First-principles data

Compound & Space group & Case & Functional & Remark & Result & measured \\
\hline
Mo5CuAl2 & P-4m2 & - & r²SCAN & - & a-axis lattice constant 4.876 Å; lattice parameter c 5.022 Å; density 8.305 g/cm^3; average nearest-neighbor distance 2.511 Å & - \\
TiIr3O8 & R-3 & - & r²SCAN & - & a-axis lattice constant 6.905 Å; lattice parameter c 8.423 Å; density 10.78 g/cm^3; average nearest-neighbor distance 1.991 Å & - \\
Al3As2Sb & P3m1 & (0001) biaxial strain, ε = +2% & r²SCAN & - & a-axis lattice constant 4.214 Å; lattice parameter c 10.05 Å; density 3.787 g/cm^3; average nearest-neighbor distance 2.504 Å; shortest center-to-vertex distance in the Sb coordination polyhedron 2.623 Å; distance from Sb to its farthest first-shell neighbor 2.666 Å & - \\
GaPSSe3 & P1 & (001) biaxial strain, ε = +0.5% & r²SCAN & - & a-axis lattice constant 5.797 Å; unit-cell parameter b 5.891 Å; lattice parameter c 6.106 Å; density 3.941 g/cm^3; average nearest-neighbor distance 2.181 Å; shortest center-to-vertex distance in the Se coordination polyhedron 2.215 Å & - \\
HfNi2Ga & Immm & - & GGA-PBEsol & - & a-axis lattice constant 4.249 Å; unit-cell parameter b 4.245 Å; lattice parameter c 5.994 Å; density 11.23 g/cm^3; average nearest-neighbor distance 2.597 Å; Hf–neighbour distance averaged over the 8 closest atoms 2.599 Å & - \\
1:2 ordered perovskite barium calcium tantalate & - & - & HSE & - & a-axis lattice constant 5.901 Å; lattice parameter c 7.297 Å; density 7.230 g/cm^3; average nearest-neighbor distance 2.177 Å & a = 5.903, c = 7.274 Å (powder, time-of-flight neutron diffraction) \\
Ti2PtPdGa2 & P-6m2 & at 8 GPa & GGA-PBEsol & - & a-axis lattice constant 4.325 Å; lattice parameter c 5.264 Å; density 10.45 g/cm^3; average nearest-neighbor distance 2.540 Å; shortest center-to-vertex distance in the Ti coordination polyhedron 2.625 Å; distance from Ti to its farthest first-shell neighbor 2.824 Å & - \\
scheelite-type calcium molybdenum oxide & I41/a & (001) biaxial strain, ε = -1% & r²SCAN & - & a-axis lattice constant 5.174 Å; lattice parameter c 11.47 Å; density 4.326 g/cm^3; average nearest-neighbor distance 1.885 Å; shortest center-to-vertex distance in the Ca coordination polyhedron 2.434 Å; distance from Ca to its farthest first-shell neighbor 2.447 Å & unstrained CaMoO4 (H0_4, I41/a): a = 5.24, c = 11.46 Å; unstrained CaMoO4 (powellite, tetragonal, I41/a): density 4.256 g/cm³ (X-ray) \\
cadmium metastannate & P21/m & ε_[010] = -2.25%, uniaxial & r²SCAN & - & a-axis lattice constant 5.864 Å; unit-cell parameter b 3.179 Å; lattice parameter c 8.389 Å; density 6.257 g/cm^3; average nearest-neighbor distance 2.058 Å; shortest center-to-vertex distance in the O coordination polyhedron 2.007 Å & unstrained CdSnO3 (perovskite type, Pnma): density 7.615 g/cm³ (X-ray cell volume) \\
NaDyS2 & R-3m & - & GGA-PBEsol & - & a-axis lattice constant 3.931 Å; lattice parameter c 19.72 Å; density 4.711 g/cm^3; average nearest-neighbor distance 2.760 Å; shortest center-to-vertex distance in the Dy coordination polyhedron 2.715 Å; distance from Dy to its farthest first-shell neighbor 2.715 Å & a = 3.978, c = 19.92 Å (α-NaFeO2 type, X-ray diffraction) \\
ScInGa2N4 & P3m1 & P = 3 GPa & r²SCAN & - & a-axis lattice constant 3.337 Å; lattice parameter c 10.80 Å; density 5.666 g/cm^3; average nearest-neighbor distance 1.994 Å; shortest center-to-vertex distance in the Ga coordination polyhedron 1.929 Å; distance from Ga to its farthest first-shell neighbor 2.013 Å & - \\
magnesium monosulfide & P42/mnm & (110) biaxial strain, ε = +1% & r²SCAN & - & a-axis lattice constant 6.810 Å; lattice parameter c 4.100 Å; density 1.969 g/cm^3; average nearest-neighbor distance 2.439 Å; shortest center-to-vertex distance in the S coordination polyhedron 2.433 Å; distance from S to its farthest first-shell neighbor 2.474 Å & unstrained MgS (Fm-3m): density 2.7 g/cm³ \\
Bi3S3O2 & I4/mmm & - & r2SCAN+D3(BJ) & - & a-axis lattice constant 3.933 Å; lattice parameter c 42.43 Å; density 7.642 g/cm^3; average nearest-neighbor distance 2.401 Å; shortest center-to-vertex distance in the O coordination polyhedron 2.335 Å; distance from O to its farthest first-shell neighbor 2.336 Å & a = 3.967, c = 41.285 Å (diffraction) \\
In3Se2S2 & C2/m & - & r²SCAN & - & a-axis lattice constant 12.91 Å; unit-cell parameter b 3.886 Å; lattice parameter c 6.770 Å; density 5.596 g/cm^3; average nearest-neighbor distance 2.686 Å; conventional-cell β 98.24 deg & - \\
zircon-type ScVO4 & I41/amd & at 6 GPa & HSE & - & a-axis lattice constant 6.690 Å; lattice parameter c 6.045 Å; density 3.925 g/cm^3; average nearest-neighbor distance 1.751 Å; shortest center-to-vertex distance in the Sc coordination polyhedron 2.098 Å; distance from Sc to its farthest first-shell neighbor 2.337 Å & ScVO4 (I41/amd) at ambient pressure: a = 6.8, c = 6.153 Å (powder X-ray diffraction), density 3600 kg/m³ \\
NiCoO2 & R-3m & +3.6% biaxial strain in the (0001) plane & r²SCAN & - & a-axis lattice constant 2.891 Å; lattice parameter c 16.47 Å; density 6.254 g/cm^3; average nearest-neighbor distance 1.831 Å; shortest center-to-vertex distance in the O coordination polyhedron 1.803 Å; distance from O to its farthest first-shell neighbor 1.917 Å & - \\
calcium monotelluride & P63/mmc & P = 1.5 GPa & r²SCAN & - & a-axis lattice constant 4.399 Å; lattice parameter c 7.560 Å; density 4.396 g/cm^3; average nearest-neighbor distance 3.166 Å; ⟨dNN⟩ (Ca site, 6-fold coordination) 3.166 Å & CaTe (B1, Fm-3m) at ambient pressure: density 4.33 g/cm³ \\
α-molybdenum diboride & - & - & GGA-PBEsol & - & a-axis lattice constant 3.019 Å; lattice parameter c 3.285 Å; density 7.532 g/cm^3; average nearest-neighbor distance 1.960 Å & a = 3.05, c = 3.113 Å (AlB2 type), density 7.78 g/cm³ (hexagonal, theoretical density) \\
Sr2CrNbO6 & C2/m & - & HSE & not the ground state & a-axis lattice constant 9.628 Å; unit-cell parameter b 5.558 Å; lattice parameter c 5.574 Å; density 5.681 g/cm^3; average nearest-neighbor distance 2.095 Å; conventional-cell β 125.4 deg & - \\
Pb3MgSe2Te2 & R3m & (10-10) biaxial strain, ε = +2% & r²SCAN & - & a-axis lattice constant 4.339 Å; lattice parameter c 44.31 Å; density 7.175 g/cm^3; average nearest-neighbor distance 3.004 Å; shortest center-to-vertex distance in the Se coordination polyhedron 2.761 Å; distance from Se to its farthest first-shell neighbor 3.273 Å & - \\
TeS2 & R-3m & -1% biaxial strain in the (0001) plane & HSE06+D3 & - & a-axis lattice constant 3.733 Å; lattice parameter c 18.59 Å; density 4.258 g/cm^3; average nearest-neighbor distance 2.645 Å; shortest center-to-vertex distance in the S coordination polyhedron 2.645 Å; distance from S to its farthest first-shell neighbor 2.645 Å & - \\
fcc platinum & - & - & r²SCAN & - & a-axis lattice constant 3.940 Å; density 21.18 g/cm^3; average nearest-neighbor distance 2.786 Å; shortest center-to-vertex distance in the Pt coordination polyhedron 2.786 Å; distance from Pt to its farthest first-shell neighbor 2.786 Å & a = 3.931 Å (fcc, 298 K), density 21.45 g/cm³ (pure) \\
BaZnIn3 & I4mm & - & r²SCAN & - & a-axis lattice constant 4.778 Å; lattice parameter c 12.02 Å; density 6.624 g/cm^3; average nearest-neighbor distance 2.933 Å & - \\
Cu2HfP2 & P-3m1 & P = 4 GPa & r²SCAN & - & a-axis lattice constant 3.749 Å; lattice parameter c 6.077 Å; density 8.251 g/cm^3; average nearest-neighbor distance 2.350 Å; shortest center-to-vertex distance in the Cu coordination polyhedron 2.278 Å; distance from Cu to its farthest first-shell neighbor 2.357 Å & Cu2HfP2 (P-3m1) at ambient pressure: a = 3.799, c = 6.16 Å (powder) \\